First-principles data

Q: What does r2SCAN+U give for triclinic Cu$_{2}$Mg(PO$_{4}$)$_{2}$ [P$\bar{1}$]?
A: The largest site-resolved magnetic moment is 0.75 μ_B, the volume magnetization μ$_{0M}$ is 0.00 T and the E(lowest non-FM order) − E(FM) is -7 meV per magnetic atom.

Q: What does DFT (r2SCAN) give for monoclinic LuMoO$_{4}$ [C2/c]?
A: The largest site-resolved magnetic moment is 0.46 μ_B, the volume magnetization μ$_{0M}$ is 0.00 T and the E(lowest non-FM order) − E(FM) is -2 meV per magnetic atom.

Task: estimate the r2SCAN+U result for monoclinic ZrVO$_{4}$ [P2/c].
Answer: largest site-resolved magnetic moment 0.77 μ_B, volume magnetization μ$_{0M}$ 0.00 T and E(lowest non-FM order) − E(FM) -1 meV per magnetic atom

Task: estimate the DFT (r2SCAN) result for Hf2Co [I4/mcm].
Answer: largest site-resolved magnetic moment 0.74 μ_B, volume magnetization μ$_{0M}$ 0.00 T, magnitude of the spin polarization at the Fermi level 0.00 % and E(lowest non-FM order) − E(FM) -23 meV per magnetic atom

Q: What does r2SCAN+U give for tetragonal BaLa$_{4}$Cu$_{4}$FeO$_{13}$ [P4/m]?
A: The largest site-resolved magnetic moment is 3.85 μ_B, the volume magnetization μ$_{0M}$ is 0.00 T, the magnitude of the spin polarization at the Fermi level is 0.00 % and the E(lowest non-FM order) − E(FM) is -70 meV per magnetic atom.

Q: What does r2SCAN+U give for monoclinic MgNiGe$_{2}$O$_{6}$ [C2/c]?
A: The largest site-resolved magnetic moment is 1.71 μ_B, the volume magnetization μ$_{0M}$ is 0.00 T and the E(lowest non-FM order) − E(FM) is -2 meV per magnetic atom.

Q: What does r2SCAN+U give for ScMoO2 [C2/c]?
A: The largest site-resolved magnetic moment is 2.13 μ_B, the volume magnetization μ$_{0M}$ is 0.00 T and the E(lowest non-FM order) − E(FM) is -567 meV per magnetic atom.

Q: What does DFT (r2SCAN) give for hexagonal ErMn$_{6}$Sn$_{6}$ [P6/mmm] (remark: 4f moments left out)?
A: The largest site-resolved magnetic moment is 3.63 μ_B, the volume magnetization μ$_{0M}$ is 0.00 T, the magnitude of the spin polarization at the Fermi level is 0.00 % and the E(lowest non-FM order) − E(FM) is -4 meV per magnetic atom.
As measured, it has an ordered moment of 8 μB (for Er, at 5 K, by neutron diffraction, on a single crystal) and a saturation moment per atom of 0.3 μB (4.2 K, high-field free-powder magnetisation).

Task: estimate the DFT (r2SCAN) result for NdCu3Fe4O12 [Im-3] (remark: 4f moments left out).
Answer: largest site-resolved magnetic moment 3.36 μ_B, volume magnetization μ$_{0M}$ 0.83 T, magnitude of the spin polarization at the Fermi level 92 % and E(lowest non-FM order) − E(FM) 18 meV per magnetic atom

Task: estimate the DFT (r2SCAN) result for Gd2NiP2 [P63/mmc] (remark: the magnetic order is undecided).
Answer: largest site-resolved magnetic moment 7.02 μ_B, volume magnetization μ$_{0M}$ 1.69 T, magnitude of the spin polarization at the Fermi level 40 % and E(lowest non-FM order) − E(FM) 1 meV per magnetic atom

Q: What does DFT (r2SCAN) give for Y2ScTe4 [C2/m]?
A: The largest site-resolved magnetic moment is 0.36 μ_B, the volume magnetization μ$_{0M}$ is 0.00 T, the magnitude of the spin polarization at the Fermi level is 0.00 % and the E(lowest non-FM order) − E(FM) is -8 meV per magnetic atom.

Q: What does r2SCAN+rVV10 give for monoclinic Cu$_{2}$MoO$_{5}$ [C2/m] (remark: the magnetic order is undecided)?
A: The largest site-resolved magnetic moment is 0.64 μ_B, the volume magnetization μ$_{0M}$ is 0.11 T and the E(lowest non-FM order) − E(FM) is -11 meV per magnetic atom.